Computed values

Within DFT (r2SCAN), SrTm2S4(100) (Pnma, orthorhombic) is found to have a surface energy σ of 0.7 J/m^2. Within DFT (r2SCAN), Zr15OsO32 (P1) (remark: the magnetic order is undecided) is found to have a net spin moment of 0.0 μ_B/atom. chalcopyrite copper aluminum disulfide (I-42d, tetragonal) was studied in hybrid DFT (HSE06), where its calculated smallest valence-to-conduction band separation at the same k-point equals 3.14 eV. In the lab, it shows a band gap of 3.49 eV (300 K, optical). MgSn2As2 (R-3m) was studied in r2SCAN+rVV10, where its shear modulus G equals 33 GPa and its Young's modulus of elasticity equals 83 GPa.